Calculated properties

HSE06 gives rhombohedral AlBAs2 [R3m] a theoretical Eg (direct) of 1.361 eV.

AM05 predicts that tetragonal Zr4N2O5 [I4cm] has a theoretical Eg (direct) of 2.494 eV.

r2SCAN predicts that monoclinic In2GaAlSb2As2 [Cm] (-0.8% uniaxial strain along [001]) has a theoretical Eg (direct) of 0.373 eV.

HSE06 predicts that FePS [P21/c] has a theoretical Eg (direct) of 1.758 eV.

B3PW91 predicts that rhombohedral Li2AgAsI6 [R-3] (at 4 GPa) has a theoretical Eg (direct) of 3.080 eV.

Measurements on CdTe (P63mc) find a band gap of 1.47 eV (film, UV-Vis absorption). rSCAN gives hexagonal CdTe (+1.2% shear strain between [11-20] and [1-100]) a theoretical Eg (direct) of 1.125 eV.

HSE06 gives tetragonal Ba2CuInO3S [P4/nmm] (+1.5% shear strain between [110] and [001]) (remark: doubtful: the cells may differ in a second way, such as a distortion that only some of them made, so their differences needn't come from the stated change) a theoretical Eg (direct) of 1.709 eV.

HSE06 predicts that tetragonal Nb2Co2SiGe [P-4m2] has a theoretical Eg (direct) of 1.974 eV.